First-principles data

PBEsol predicts that a neutral indium vacancy defect (site 1 of 3) in GaIn3S4 (Pm) (supercell size: 32 atoms) has a calculated maximum bandgap in the neighbourhood of the Fermi energy of 0.561 eV and a calculated ε(lowest unoccupied) − ε(highest occupied) of 0.124 eV. HSE06 gives silicon on the indium site (site 5 of 5) in GaIn7S8 (Pm) (7.14% Si doping) a calculated maximum bandgap in the neighbourhood of the Fermi energy of 1.921 eV and a calculated ε(lowest unoccupied) − ε(highest occupied) of 0.000 eV. PBEsol0 predicts that a neutral oxygen vacancy defect in scheelite-type O4ScV (I4_1/a) (supercell size: 24 atoms) (remark: doubtful) has a calculated maximum bandgap in the neighbourhood of the Fermi energy of 3.161 eV. In experiments on undoped O4ScV (I41/amd), the optical gap is 3.49 eV (77 K, lowest band of the luminescence excitation spectrum). rVV10 gives a neutral chlorine vacancy defect (site 3 of 3) in Cl4Ta (C2/m) (supercell size: 40 atoms) a calculated maximum bandgap in the neighbourhood of the Fermi energy of 0.920 eV and a calculated ε(lowest unoccupied) − ε(highest occupied) of 0.045 eV.